Simulation summary

We ran GGA-PBEsol on RhAgRb₂F₆ (space group Fm-3m) and found that its volume per atom is 16.0 Å³/atom.

When Ir₂Ti₃Ge₃ (space group P-62m) is calculated with v2-sregTM, the D(E) averaged from about 0.2 eV below to about 0.2 eV above EF is 0.716 states/eV per atom.

We ran LDA on h-BN (uniaxially strained by -1.5% along [1-100]) (remark: without LO-TO splitting) and found that its highest Γ-point phonon frequency is 1435 cm-1. Measurements on unstrained BN (hexagonal, AA' stacking, P63/mmc) find a highest zone-centre phonon of 1367 cm⁻¹ (infrared spectroscopy).

When Al₂Au₂SSe₃ (space group C2) is calculated with r²SCAN (remark: without LO-TO splitting), the highest Γ-point phonon frequency is 392 cm-1.

We ran PET-MAD-S 1.6 (machine-learned potential) on ScAuGaAl4 (space group P4/mmm) (remark: without LO-TO splitting) and found that its highest Γ-point phonon frequency is 335 cm-1.

We ran r²SCAN on Zn₇CdSe₂Te₆ (space group Pmm2) (+0.8% isotropic strain within the (010) plane) and found that its a-axis lattice constant is 4.320 angstrom, its lattice parameter b is 8.536 angstrom, its length of lattice vector c is 12.19 angstrom, its crystallographic density Dx is 5.518 g cm⁻³, its average nearest-neighbor distance is 2.603 angstrom and its shortest center-to-vertex distance in the Cd coordination polyhedron is 2.790 angstrom.

We ran r2SCAN+rVV10 on SnNaN (space group P6₃mc) and found that its formation energy from the elements is -0.28 eV atom⁻¹.

When GaIn₂AsP₂ (space group Imm2) is calculated with PET-MAD-S 1.6 (machine-learned potential), the volume per atom is 24.7 Å³/atom.

We ran rMS-RPBEl on WBaS₄ (space group I4₁/a) and found that its volume per atom is 30.8 Å³/atom.

We ran r²SCAN on B-V2O5 (space group C2/c) (+4.5% shear strain between [001] and [010]) and found that its theoretical E_gap is 1.67 eV. Experimentally, unstrained V2O5 (orthorhombic alpha-V2O5, Pmmn) has an optical gap of 2.47 eV (powder, UV-Vis absorption).

We ran MACE-MPA-0 (machine-learned potential) on Sn₂ScMg (space group P4/mmm) and found that its elastic stiffness c44 is 17.16 GPa and its ν (Hill average) is 0.352.

We ran PET-OMat-S (machine-learned potential) on W₂SiP (space group P4mm) and found that its volume per atom is 14.1 Å³/atom.

We ran HSE06 on BiMgTlBr₆ (space group P312) and found that its lowest ω_opt(Γ) (< 0 if imaginary) is 24.16 cm-1.

When HfScCo (space group Ima2) is calculated with HSE06, the theoretical E_gap is 0.00 eV.

We ran HSE12 on Ta₆CN₂ (space group P312) and found that its bulk elastic modulus is 310 GPa.

When InSc₂C (space group R-3m) is calculated with r²SCAN, the lowest ω_opt(Γ) (< 0 if imaginary) is 84.74 cm-1, the phonon-limited in-plane resistivity ρab at 300 K is 14.00 uOhm cm, the e-ph resistivity at 300 K (I ∥ c) is 249.0 uOhm cm, the dimensionless electron–phonon coupling λel-ph is 0.238 and the electron mean free path (EMFP) at 300 K is 14.19 nm.

When chalcopyrite MgSiP2 (space group I-42d) (at 0.5 GPa) is calculated with PET-OMAD-S (machine-learned potential), the volume per atom is 20.6 Å³/atom. In experiments on MgSiP2 (I-42d) at ambient pressure, the volume is 20.65 Å³/atom (diffraction).

When Cd₅S₄Se (space group R3m) is calculated with GGA-PBEsol (remark: without LO-TO splitting), the highest Γ-point phonon frequency is 293 cm-1.

We ran HISS on Hf2NbBi (space group P4/mmm) and found that its volume per atom is 21.3 Å³/atom.

When Nb2Si (space group I4/mcm) is calculated with PET-OMAD-S (machine-learned potential), the elastic stiffness c44 is 87.18 GPa, the ν (Hill average) is 0.311, the longitudinal sound velocity vl (polycrystalline) is 5.690 km s⁻¹, the isotropic aggregate VS is 2.980 km s⁻¹ and the Debye temperature from elastic constants is 393.6 K.

We ran PET-OMat-S (machine-learned potential) on Zn₄Cu₃Au (space group P4/mmm) and found that its volume per atom is 13.8 Å³/atom.

We ran r2SCAN+SOC on PbNiCoCd (space group F-43m) and found that its theoretical E_gap is 0.00 eV.

When CaFeS2O8 (space group C2/m) is calculated with B3LYP, the net spin moment is 0.33 μB per atom.

When Al₃P₂As (space group Imm2) is calculated with MS0 (remark: doubtful), the average electron effective mass is 0.33 m_0.